Computed values

When WGdBa₂O₆ (space group Fm3̄m) is calculated with r²SCAN, the bulk elastic modulus is 150 GPa.

We ran derived from AMSET without the carriers' screening of phonons (r²SCAN's bands fitted to HSE06's, with spin-orbit coupling), and from the phonons' Boltzmann equation (r²SCAN+U) on La2Mo3O12 (space group C2/c) and found that its peak n-type ZT at 900 K with the lattice thermal conductivity scaled from 300 K is 0.0807.

When chalcopyrite ZnSnAs2 (space group I-42d) is calculated with r²SCAN+rVV10, the lattice thermal conductivity along the most conductive direction at 300 K (BTE, r2SCAN) is 18.64 W/(m K).

When Cs2GeS3 (space group C2/m) is calculated with r²SCAN+rVV10, the elastic shear modulus is 7.7 GPa and the Young modulus is 20.4 GPa.

When a (1 0 0)-oriented Ga₃CuSr₂ surface (space group Fmmm) is calculated with r²SCAN, the workfunction is 2.38 eV.

We ran r²SCAN on CrGaO₃ (space group C2/c) and found that its bulk elastic modulus is 193 GPa.

We ran the Boltzmann equation for a metal (r²SCAN, scaled by Ziman's formula, with PBEsol's spin-orbit correction) on HgZr₃ (space group Pm3̄n) and found that its Ziman resistivity ρe-ph at T = 77 K (r²SCAN plus SOC correction, if any) is 5.14 μΩ cm.

When luzonite-type In₀.₂₅Ga₀.₇₅N is calculated with r²SCAN, the bulk elastic modulus is 179 GPa.

When Heusler InCu₂Pr is calculated with r²SCAN, the volume per atom is 19.5 A^3/atom. Experiment gives it a volume of 19.40 Å³/atom (diffraction).

When AgMg2InS4 (space group Pmn21) (temperature: 300) is calculated with r²SCAN, the lattice thermal conductivity along the most conductive direction at 300 K (BTE, r2SCAN) is 2.96 W/(m K), the lattice contribution to the thermal conductivity at 300 K (directional average, single isotope per element, r2SCAN + BTE) is 2.49 W/(m K), the 4ph scattering rate Γ_4ph normalised by the total rate for heat-carrying modes at 300 K (BTE with r2SCAN force constants) is 21.1 %, the Λ50 at 300 K (phonon BTE, r2SCAN) is 78.7 nm, the κL along a at 300 K (BTE, r2SCAN) is 2.96 W/(m K) and the lattice contribution to the thermal conductivity along b at 300 K (Boltzmann transport, r2SCAN meta-GGA) is 2.01 W/(m K).

We ran HSE06+D3 on BiSbTe₃ (space group P2/m) and found that its theoretical band gap Eg is 0.36 eV.

We ran phonons alone in r²SCAN, at 300 K on HoPtGe (space group Pnma) and found that its r2SCAN electron mean free path at 300 K is 6.0 nm.

We ran a model fitted to full electron-phonon transport (PBEsol, on bands fitted to HSE06's, with spin-orbit coupling) on Sn₃BaS₄ (space group Pm) and found that its peak directionally averaged thermoelectric power factor for holes, predicted by a model fit to full matrix elements is 5.6 μW/(cm K²).

When a (202̄1)-oriented Ti₄AlN₃ MAX phase surface is calculated with r²SCAN, the surface energy per unit area is 2.36 J/m2.

We ran r²SCAN on Al₈V₄Er (space group I4/mmm) and found that its elastic shear modulus is 71 GPa and its Young modulus is 172 GPa.

We ran r²SCAN on Sc₄SbTe₃ (space group P6₃/mmc) and found that its net magnetic moment μ is 0.00 Bohr magnetons per atom.